In2SiTe5 in P21/c was studied in r2SCAN+rVV10, where its calculated Eg (direct) equals 1.24 eV.

Zn4Be3Se7 in R3 was studied in HSE06, where its calculated Eg (direct) equals 3.47 eV and its calculated band-gap energy (incl. SOC) equals 3.32 eV.

Within HSE06, GdBiO3 in P63/mmc is found to have a calculated Eg (direct) of 3.11 eV. When GdBiO3 (fluorite-type cubic, Fm-3m) is measured, the band gap is 2.25 eV (powder, UV-Vis diffuse reflectance).

Within r²SCAN, Ta2Nb6Ge in R-3 is found to have a G-modulus of 43 GPa and a tensile modulus of 120 GPa.

Within r²SCAN, the (107) Fe2Al2Ge surface in I4/mmm is found to have an E_surf of 1.42 J/m2.

Cu(OH)Br in I4/mmm was studied in r2SCAN+rVV10, where its formation energy equals -0.51 eV per atom.

Ag6Au2Te3S in C2 was studied in r2SCAN+rVV10, where its G-modulus equals 12 GPa and its tensile modulus equals 32 GPa.

Within r²SCAN, La2ScNiPt2C4 in Pm is found to have a mass per unit volume of 8.34 g/cc, a ΔE vs. competing phases of 94 meV per atom, an E_coh of 6.41 eV per atom and a D(EF) of 0.45 per eV per atom.

Lu2MnO4 in Pbca was studied in r2SCAN+U, where its magnetic moment per atom equals 0.00 μ_B/atom.

YRhZn in Pnma was studied in r²SCAN, where its bulk modulus equals 110 GPa.

calcium silicon nitride (CaSiN2) in I-42d was studied in diffusion Monte Carlo on cohesion (with LDA's fixed nodes), where its diffusion Monte Carlo cohesive energy equals 5.48 eV per atom.

Within r²SCAN, AgTcO(AsO4) in C2/c is found to have a mass per unit volume of 5.93 g/cc and an E_coh of 4.51 eV per atom.

Within r²SCAN, YPtAl in P-6m2 is found to have a formation energy of -1.10 eV per atom.

BiCu3O4 in P2/m was studied in r2SCAN+rVV10, where its mass per unit volume equals 7.18 g/cc, its ΔE vs. competing phases equals 120 meV per atom and its E_coh equals 4.11 eV per atom.

Sc2VN3 in Immm was studied in GGA-PBEsol, where its largest local moment equals 0.71 μ_B, its μ0M equals 0.00 T, its magnitude of the spin polarisation P at the Fermi energy equals 0.00 % and its energy advantage of parallel spin alignment over the best alternative arrangement equals -21 meV per magnetic atom.

FeInIrS5 in P-1 was studied in r2SCAN+rVV10, where its magnetic moment per atom equals 0.00 μ_B/atom.

Within PBEsol+DMFT at 600 K with a fixed double counting, paramagnetic, NbMnGe in P-62m (double counting: fixed, bands: pbesol, kelvin: 600) is found to have a DMFT bandgap Eg in the PM phase of 0.0 eV, a DMFT quasiparticle mass enhancement m*/mb of 3.19, a DMFT-calculated electronic heat capacity coefficient per f.u. of 24.6 mJ/(mol K²), a maximum persistent local magnetic moment along one axis in the paramagnetic state (DMFT) of 1.53 μ_B and a highest DMFT-calculated instantaneous local moment along the quantization axis of 2.45 μ_B.

Within HSE06 with spin-orbit coupling, BaIn2Ge2As2 in R-3m is found to have a HSE06+SOC band gap of 0.00 eV and a signed inversion gap at the HSE06 level (positive if normal, negative if inverted) of -0.53 eV.

MoS4 in Cmmm was studied in rev-vdW-DF2, where its magnetic moment per atom equals 0.00 μ_B/atom.

Ba2V2Se5 in Pbam was studied in r²SCAN, where its mass per unit volume equals 5.04 g/cc, its ΔE vs. competing phases equals 70 meV per atom and its E_coh equals 4.44 eV per atom.

SrCuF6 in P-1 was studied in r²SCAN, where its G-modulus equals 23 GPa and its tensile modulus equals 60 GPa.

CuMoO4 in I41md was studied in r2SCAN+U, where its largest local moment equals 0.74 μ_B, its μ0M equals 0.00 T and its energy advantage of parallel spin alignment over the best alternative arrangement equals -2.7 meV per magnetic atom.

Ca2SnS4 in Cm was studied in r2SCAN+rVV10, where its magnetic moment per atom equals 0.00 μ_B/atom.

SrMnGe in P4/mmm was studied in r²SCAN, where its volume per atom equals 25.0 Å³ per atom. Experiment gives SrMnGe (P4/nmm) a volume of 24.24 Å³/atom (diffraction).